Simulation summary

compound & space group & system & observed & functional & remark & result \\
\hline
Ca$_{4}$Ni$_{3}$FeO$_{8}$ & R-3m & - & - & r2SCAN+U & - & site magnetic moment (max.) 3.52 μ_B; μ_0M_s 0.00 T; energy change from FM to the most stable non-FM ordering -1 meV per magnetic atom \\
KCuHfTeSe2 & C2/m & - & - & DFT-r2SCAN & - & modulus of rigidity (G) 20 GPa; Young's modulus of elasticity 51 GPa \\
Nb$_{6}$Sb$_{4}$HTe$_{10}$ & Cm & NSP calculation & - & r2SCAN+rVV10 & - & average volume per atom 23.1 A^3/atom \\
Li$_{3}$Tl$_{2}$Cd$_{6}$InTe$_{4}$Se$_{8}$ & P2 & neutral Cd vacancy defect ($\mathrm{Vac_{Cd}}$) & - & r2SCAN+rVV10 & - & ΔM$_{tot}$ per vacancy 0.00 μ_B \\
Zr3Cd2B4 & P-3m1 & - & - & DFT-r2SCAN & - & ΔH$_{f}$ -0.74 eV per atom \\
HfTi7N8 & Fm-3m & neutral N vacancy & - & DFT-r2SCAN & - & ΔM$_{tot}$ per vacancy 0.00 μ_B \\
ScZrN$_{2}$ & R-3m & - & - & DFT-r2SCAN & - & average volume per atom 11.7 A^3/atom \\
K$_{2}$MgSiS$_{4}$ & P4/nbm & - & - & DFT-HSE06 & - & calculated energy band gap 4.17 eV \\
FeGe & P6$_{3}$/mmc & - & FeGe (cubic B20, P213): saturation moment per atom 0.5 μB & DFT-r2SCAN & - & magnetic moment 0.00 μB/atom \\
Ti$_{4}$NiAg$_{5}$ & P4/mmm & - & - & DFT-r2SCAN & the magnetic order is undecided & site magnetic moment (max.) 0.32 μ_B; μ_0M_s 0.00 T; magnitude of the spin polarisation P at the Fermi energy 0.00 %; energy change from FM to the most stable non-FM ordering -2 meV per magnetic atom \\
Al$_{16}$O$_{23}$ & P1 & - & - & DFT-r2SCAN & - & E$_{ST}$ (hole) 1.33 eV; hole polaron level above the VBM 2.62 eV \\
NaAg$_{3}$Hg$_{2}$Ge$_{2}$S$_{8}$ & P-4 & - & - & DFT-r2SCAN & - & magnetic moment 0.00 μB/atom \\